Calculated properties

formula & space group & system & theory & remark & volume [A^3/atom] & measured \\
\hline
NiO & Fm-3m & - & rev-vdW-DF2 & not the ground state & 9 & volume 9.11 Å³/atom (diffraction) \\
YLuTa$_{2}$O$_{8}$ & P2, No. 3 & under 1.5 GPa & MACE-MPA-0+D3(BJ) (machine-learned potential) & - & 12 & - \\
ZrHf$_{2}$Nb & Pmm2, No. 25 & - & r2SCAN & - & 21 & - \\
WMo$_{2}$ & Fmmm, No. 69 & - & LDA & - & 15 & - \\
monoclinic barium bismuth oxide & C2/m, No. 12 & under biaxial strain of +1% in the (001) plane & SevenNet-0 (machine-learned potential) & - & 17 & unstrained BaBiO3 (C2/m): volume 16.51 Å³/atom (diffraction) \\
Au$_{7}$Cu$_{3}$ & C2, No. 5 & - & PBE & - & 17 & - \\
RuCoNiSi6 & P3m1 & +0.5% biaxial strain in the (10-10) plane & PET-OMat-S (machine-learned potential) & - & 14 & - \\
monoclinic aluminum orthoniobate & C2/m, No. 12 & under biaxial strain of +1.5% in the (100) plane & PBE & - & 12 & - \\
LaI3 & P63/m & - & PBEsol & - & 39 & - \\
ZrLi & P4/nmm, No. 129 & - & PET-OMat-S (machine-learned potential) & - & 22 & - \\
Ga$_{3}$AlP$_{2}$As$_{2}$ & Fmm2, No. 42 & - & PET-OMat-S (machine-learned potential) & - & 22 & - \\
Zn$_{3}$SeTe$_{2}$ & C222, No. 21 & - & PET-OMat-S (machine-learned potential) & - & 25 & - \\
CsLa$_{2}$CAs & P4mm, No. 99 & - & PBEsol & - & 37 & - \\
fcc calcium metal & Fm$\bar{3}$m, No. 225 & under 1 GPa & PBE & - & 40 & Ca (Fm-3m) at ambient pressure: volume 43.93 Å³/atom (298 K, diffraction) \\
SrBaNb$_{2}$O$_{6}$ & Fm$\bar{3}$m, No. 225 & - & PBE & - & 14 & - \\
Ta$_{2}$Nb$_{3}$C$_{2}$N$_{3}$ & Amm2, No. 38 & - & SevenNet-0 (machine-learned potential) & - & 11 & - \\
Ba$_{3}$Ru$_{2}$FeO$_{9}$ & P6$_{3}$/mmc, No. 194 & - & PBE+U & - & 14 & - \\
marcasite-type ruthenium diantimonide & - & under biaxial strain of +1.5% in the (100) plane & r2SCAN & - & 22 & unstrained RuSb2 (Pnnm): volume 21.05 Å³/atom (diffraction) \\
TeMoO$_{6}$ & P4/mmm, No. 123 & under 2.5 GPa & PBEsol & - & 13 & - \\
GeSi$_{5}$ & Imm2, No. 44 & - & MACE-MPA-0 (machine-learned potential) & - & 21 & - \\
AgNO3 & R3m & - & rSCAN & - & 12 & AgNO3 (Pbca): volume 12.97 Å³/atom (diffraction) \\
ZnPb & Pm$\bar{3}$m, No. 221 & - & PBE & - & 25 & - \\
rubidium cadmium trichloride & P6$_{3}$mc, No. 186 & - & LDA & - & 26 & RbCdCl3 (Pnma): volume 26.90 Å³/atom (diffraction) \\
Ba$_{2}$PbSnO$_{6}$ & P4/mmm, No. 123 & - & SevenNet-0 (machine-learned potential) & - & 16 & - \\